First-principles data

When SnSi3Ge4 (space group P3m1, #156) is calculated with BEEF-vdW, the density of states within about 0.2 eV of the Fermi level is 0.098 states/eV per atom.

When Cu2PS4 (space group I-42m, #121) is calculated with r2SCAN+D3(BJ)-ATM, the density of states within about 0.2 eV of the Fermi level is 0.899 states/eV per atom.

When TiIrGe (space group P-6m2, #187) is calculated with DFT (LDA), the density of states within about 0.2 eV of the Fermi level is 0.672 states/eV per atom, the mean Fermi velocity is 4.192 10⁵ m/s, the Drude plasma energy (mean over directions) is 5.030 eV, the Drude plasma energy (in the basal plane) is 4.349 eV, the Drude plasma energy (along c) is 6.171 eV and the resistivity times mean free path, ρλ (mean over directions) is 9.810 10⁻¹⁶ Ω m².

When IrNiSb (space group P4/nmm, #129) is calculated with DFT-HSE06, the density of states within about 0.2 eV of the Fermi level is 0.092 states/eV per atom.

We ran DFT-r2SCAN on Ti4CAs2N (space group P-3m1) and found that its density of states within about 0.2 eV of the Fermi level is 0.480 states/eV per atom.

When TiMoSi3C5 (space group P3m1, #156) (-1% (0001) biaxial strain) is calculated with DFT-r2SCAN, the density of states within about 0.2 eV of the Fermi level is 0.302 states/eV per atom, the energy relative to the unstrained cell is 3.418 meV/atom and the mean in-plane stress, positive in tension is -4.804 GPa.

We ran DFT (LDA) on Sr2PtZn (space group P4/mmm) and found that its density of states within about 0.2 eV of the Fermi level is 0.567 states/eV per atom and its energy relative to the R3m structure is 143.6 meV/atom.

We ran r2SCAN+D3(BJ)-ATM on La4AsPBr4 (space group C2/m, #12) and found that its density of states within about 0.2 eV of the Fermi level is 0.342 states/eV per atom.

We ran DFT-r2SCAN on ZrPt5Sb (space group P4/mmm, #123) and found that its density of states within about 0.2 eV of the Fermi level is 0.459 states/eV per atom.

When W3Rh (space group Immm) is calculated with DFT-HSE06, the density of states within about 0.2 eV of the Fermi level is 0.711 states/eV per atom and the mean Fermi velocity is 4.172 10⁵ m/s.

When BaMgPd2Zn2 (space group P-3m1, #164) (+1% (11-20) biaxial strain) is calculated with r2SCAN+SOC, the density of states within about 0.2 eV of the Fermi level is 0.403 states/eV per atom, the energy relative to the unstrained cell is 0.845 meV/atom and the mean in-plane stress, positive in tension is 0.698 GPa.

We ran HISS+SOC on Mo2PtNi (space group I4/mmm, #139) and found that its density of states within about 0.2 eV of the Fermi level is 0.662 states/eV per atom and its mean Fermi velocity is 3.720 10⁵ m/s.

When MgPbSi2Sb4 (space group I-4, #82) is calculated with DFT-PBEsol, the density of states within about 0.2 eV of the Fermi level is 0.145 states/eV per atom.

We ran DFT-r2SCAN on Ba2SrY (space group Pmmm, #47) and found that its density of states within about 0.2 eV of the Fermi level is 1.200 states/eV per atom, its mean Fermi velocity is 2.537 10⁵ m/s, its Drude plasma energy (mean over directions) is 2.396 eV and its resistivity times mean free path, ρλ (mean over directions) is 29.17 10⁻¹⁶ Ω m².

We ran OFR2 on LuIrSi3 (space group I4mm, #107) and found that its density of states within about 0.2 eV of the Fermi level is 0.254 states/eV per atom.

When CaTi2Ir2 (space group I4/mmm, #139) is calculated with optB88-vdW, the density of states within about 0.2 eV of the Fermi level is 0.833 states/eV per atom.

When NiIr3Co4 (space group C222, #21) is calculated with DFT-r2SCAN, the density of states within about 0.2 eV of the Fermi level is 0.922 states/eV per atom, the spin polarisation near the Fermi level is -29.53 % and the largest spin moment on one atom is 2.069 μB.

When TaIr2In (space group I4/mmm, #139) is calculated with DFT (LDA), the density of states within about 0.2 eV of the Fermi level is 0.341 states/eV per atom and the mean Fermi velocity is 3.556 10⁵ m/s.

We ran DFT-r2SCAN on IrSnSe4 (space group C2/m, #12) and found that its density of states within about 0.2 eV of the Fermi level is 0.621 states/eV per atom.

We ran DFT-PBEsol on MgAgZn2 (space group P4/mmm, #123) (using the MgPdZn2 cell parameters) and found that its density of states within about 0.2 eV of the Fermi level is 0.283 states/eV per atom, its mean Fermi velocity is 11.55 10⁵ m/s, its Drude plasma energy (mean over directions) is 8.920 eV, its Drude plasma energy (in the basal plane) is 9.130 eV, its Drude plasma energy (along c) is 8.485 eV and its resistivity times mean free path, ρλ (mean over directions) is 8.124 10⁻¹⁶ Ω m².

When V5Pd (space group Cmmm, #65) (-0.75% [001] uniaxial strain) is calculated with WC, the density of states within about 0.2 eV of the Fermi level is 0.908 states/eV per atom.

We ran optB88-vdW on FeB-type titanium monoboride and found that its density of states within about 0.2 eV of the Fermi level is 0.511 states/eV per atom.

We ran vdW-DF-cx on MgRh5 (space group R32, #155) and found that its density of states within about 0.2 eV of the Fermi level is 1.439 states/eV per atom.

When FeCo2Ga (space group Fm-3m, #225) is calculated with DFT-PBEsol, the density of states within about 0.2 eV of the Fermi level is 0.288 states/eV per atom, the mean Fermi velocity is 5.897 10⁵ m/s, the spin polarisation near the Fermi level is 51.62 % and the largest spin moment on one atom is 2.764 μB.

When fluorite-type cobalt disilicide (space group Fm-3m, #225) (under biaxial strain of +2% in the (001) plane, other dimensions fixed) is calculated with DFT-PBEsol, the density of states within about 0.2 eV of the Fermi level is 0.362 states/eV per atom, the mean Fermi velocity is 7.196 10⁵ m/s, the Drude plasma energy (mean over directions) is 6.265 eV, the Drude plasma energy (in the basal plane) is 6.316 eV, the Drude plasma energy (along c) is 6.162 eV and the resistivity times mean free path, ρλ (mean over directions) is 9.432 10⁻¹⁶ Ω m². Measurements on unstrained CoSi2 (Fm-3m) find a plasma energy of 5.8 eV (optical).

When ZrInSeS (space group R3m, #160) is calculated with vdW-DF, the density of states within about 0.2 eV of the Fermi level is 0.503 states/eV per atom and the mean Fermi velocity is 4.288 10⁵ m/s.

When SrMn2As2 (space group P-3m1) (on the lattice of SrMn2P2) is calculated with PBEsol+SOC, the density of states within about 0.2 eV of the Fermi level is 0.664 states/eV per atom, the largest spin moment on one atom is 1.933 μB and the largest orbital moment on one atom, in size is 0.013 μB. Measurements on unstrained SrMn2As2 (trigonal CaAl2Si2-type, P-3m1) find an ordered moment of 3.6 μB (for Mn, neutron diffraction).

We ran LDA (VWN) on Ag5Cu (space group P-3m1, #164) and found that its density of states within about 0.2 eV of the Fermi level is 0.276 states/eV per atom.

We ran DFT-r2SCAN on Ga4AlAsSb4 (space group R3m, #160) and found that its density of states within about 0.2 eV of the Fermi level is 0.029 states/eV per atom.

When AgCu3 (space group Cmmm) is calculated with DFT-HSE06, the density of states within about 0.2 eV of the Fermi level is 0.239 states/eV per atom and the mean Fermi velocity is 13.30 10⁵ m/s.

We ran optB88-vdW on WPt4Al3 (space group P4/mmm, #123) and found that its density of states within about 0.2 eV of the Fermi level is 0.586 states/eV per atom.

We ran r2SCAN+rVV10 on Mg2AuGa3 (space group Pmm2, #25) (remark: doubtful) and found that its density of states within about 0.2 eV of the Fermi level is 0.284 states/eV per atom.